{"formula": "ordered Sc0.5Al0.5N", "sg": "P-4m2, tetragonal", "case": "+2% isotropic strain within the (110) plane", "xc": "r²SCAN", "mean atomic volume [Å3/atom]": 12.5}
{"formula": "Al2Os2NdB", "sg": "P4/mmm, tetragonal", "xc": "rev-vdW-DF2+U", "mean atomic volume [Å3/atom]": 16.8}
{"formula": "MoW2Nb2Ta", "sg": "Amm2, orthorhombic", "xc": "r²SCAN", "mean atomic volume [Å3/atom]": 16.8}
{"formula": "defect zinc-blende Si3P4", "xc": "r²SCAN", "mean atomic volume [Å3/atom]": 18.7}
{"formula": "ZnBa2O2Cl2", "sg": "C2/m, monoclinic", "xc": "GGA-PBEsol", "mean atomic volume [Å3/atom]": 22.5}
{"formula": "ordered Si0.5Ge0.5", "sg": "P-6m2, hexagonal", "xc": "GGA-PBEsol", "mean atomic volume [Å3/atom]": 21.2}
{"formula": "BaSi2", "sg": "P6/mmm", "case": "-3% biaxial strain in the (11-20) plane", "xc": "MS-B86bl", "mean atomic volume [Å3/atom]": 24.1, "lab value": "unstrained BaSi2 (P6/mmm): volume 26.87 Å³/atom (diffraction)"}
{"formula": "AgCs2I", "sg": "R3m, rhombohedral", "xc": "r²SCAN", "mean atomic volume [Å3/atom]": 57.1}
{"formula": "MoHfSi2C4", "sg": "P3m1, trigonal", "case": "-1% isotropic strain within the (0001) plane", "xc": "HSE", "mean atomic volume [Å3/atom]": 12.1}
{"formula": "Mo4WNb", "sg": "Cmm2, orthorhombic", "xc": "PET-OMAD-S (machine-learned potential)", "mean atomic volume [Å3/atom]": 15.7}
{"formula": "YZr2N3", "sg": "P-3m1", "xc": "optB86b-vdW+U", "mean atomic volume [Å3/atom]": 12.7}
{"formula": "ordered Cd0.8Hg0.2S0.8Se0.2", "sg": "R3m, rhombohedral", "xc": "LDA", "mean atomic volume [Å3/atom]": 25.1}